Simulation summary

Experiment gives SiSe2 (Ibam) a volume of 28.28 Å³/atom (diffraction). When SiSe2 (P2_1/c) is calculated with r2SCAN+rVV10, the volume is 27 Å³/atom.
We ran r2SCAN+U on MnBa2O3F (P4/nmm) and found that its rms displacement at 298 K (Ba, c) is 0.087 Å, its rms displacement at 298 K (Ba, perpendicular to c) is 0.081 Å, its rms displacement at 298 K (Mn, c) is 0.083 Å, its rms displacement at 298 K (Mn, perpendicular to c) is 0.066 Å, its rms displacement at 298 K (O, c) is 0.105 Å and its rms displacement at 298 K (O, perpendicular to c) is 0.089 Å.